DFT results

r²SCAN+D3(BJ) run on hcp Na finished: calculated band gap = 0.0 eV; vs observed: Na (phase not stated): band gap = 0 eV (a metal, no gap)
vdW-DF-cx run on γ-AlTi, at p = 4 GPa finished: calculated band gap = 0.0 eV; vs observed: AlTi (phase not stated) at ambient pressure: band gap = 0 eV (metallic, no gap)
AM05 run on sphalerite ZnSe, -2% (001) biaxial strain finished: calculated band gap = 1.4 eV; vs observed: unstrained ZnSe (F-43m): band gap = 2.82 eV
GW (G₀W₀@PBE) run on half-Heusler PdScSb finished: calculated band gap = 0.5 eV; vs observed: band gap = 0.23 eV
PBE+D3(BJ) run on Pb₃Ca (No. 221), with the lattice vectors of LaPb₃ finished: calculated band gap = 0.0 eV; vs observed: unstrained Pb3Ca (L1_2, Pm-3m): band gap = 0 eV (a metal, no gap)
WC run on L21 InPt₂Sc finished: calculated band gap = 0.0 eV
r2SCAN run on CdTi₂ (No. 139), +1.6% (001) biaxial strain finished: calculated band gap = 0.0 eV
HSEsol run on SrZn2P2 (P-3m1) finished: calculated band gap = 1.4 eV; vs observed: optical gap = 1.7 eV (an indirect gap, at an unstated temperature, from a diffuse-reflectance Tauc plot, on a powder)
HSE06@PBE run on YGaN2 (P3m1), -2.25% biaxial strain in the (11-20) plane finished: calculated band gap = 1.9 eV
GW (G₀W₀@PBE) run on B3 AlAs, uniaxially strained by -0.5% along [001] finished: calculated band gap = 2.0 eV; vs observed: unstrained AlAs (zincblende, F-43m): band gap = 2.15 eV (300 K, indirect, excitonic gap, photoluminescence)
HSE06@PBE run on YPS4 (I-4) finished: calculated band gap = 2.5 eV
HSE06@PBE run on HfSnO₄ (No. 65) finished: calculated band gap = 4.2 eV
HSE03 run on Ca₃NSb (No. 221) finished: calculated band gap = 0.9 eV
LDA run on wolframite-type ScTaO4 (P2/c) finished: calculated band gap = 4.2 eV
PBEsol+SOC run on SnS (Fm-3m), on the lattice of PbS (remark: doubtful: the gap is so narrow that the bands may be crossed or inverted) finished: calculated band gap = 0.1 eV; vs observed: unstrained SnS (orthorhombic, Pnma): band gap = 1.1 eV (approximate)
PBE run on CaC2-type SrC₂, uniaxially strained by +2% along [110] finished: calculated band gap = 1.7 eV
HSE06 run on ZnSiN₂ (No. 156), +2% biaxial strain in (101̄0), no Poisson relaxation finished: calculated band gap = 1.8 eV
PBE0@PBE run on w-AlN, at p = 6 GPa finished: calculated band gap = 6.4 eV; vs observed: AlN (wurtzite, P63mc) at ambient pressure: band gap = 6.3 eV (298 K)
LDA run on SnCa (No. 63) finished: calculated band gap = 0.0 eV
PBEsol run on InScN₂ (No. 166), -1.2% (101̄0) biaxial strain finished: calculated band gap = 1.8 eV
PBE run on Cs₄ICl₃ (No. 229) finished: calculated band gap = 4.7 eV
PBEsol run on zinc-blende CdSe finished: calculated band gap = 0.5 eV; vs observed: band gap = 1.7 eV (sphalerite, 300 K, direct)
HSE06@PBE run on CuAu-ordered GaInP₂ finished: calculated band gap = 1.7 eV; vs observed: Ga0.5In0.5P (alloy, F-43m): band gap = 1.9 eV (298 K, direct, random alloy (disordered Ga/In))
PBEsol run on Al₂GaN₃ (No. 139), -0.75% (100) biaxial strain finished: calculated band gap = 2.6 eV; vs observed: Al2GaN3 (alloy, P63mc): band gap = 4.87 eV (film, optical transmittance and reflectance)
GW (G₀W₀@PBE) run on antifluorite Na2Se (Fm-3m), +3% uniaxial strain along [001] finished: calculated band gap = 3.6 eV
PBEsol run on Pd (Fm-3m), +2.4% uniaxial strain along [001] finished: calculated band gap = 0.0 eV; vs observed: unstrained Pd (Fm-3m): band gap = 0 eV (a metal, no gap)
HSE06+D3(BJ) run on B3 BeSe, at p = 4 GPa finished: calculated band gap = 3.4 eV; vs observed: BeSe (F-43m) at ambient pressure: band gap = 4.2 eV
PW91 run on TiCoCu2 (P4mm) finished: calculated band gap = 0.0 eV
PBEsol run on SnKP (No. 186), with the lattice vectors of KSnAs finished: calculated band gap = 0.5 eV
GW (G₀W₀@PBE) run on rock-salt NaF, +1% (001) biaxial strain finished: calculated band gap = 10.5 eV; vs observed: unstrained NaF (Fm-3m): band gap = 11.0 eV
HSE03 run on cubic InP (No. 216) finished: calculated band gap = 1.3 eV; vs observed: band gap = 1.35 eV (cubic (-43m))
WC run on hcp Ag finished: calculated band gap = 0.0 eV; vs observed: Ag (Fm-3m): band gap = 0 eV (a metal, no gap)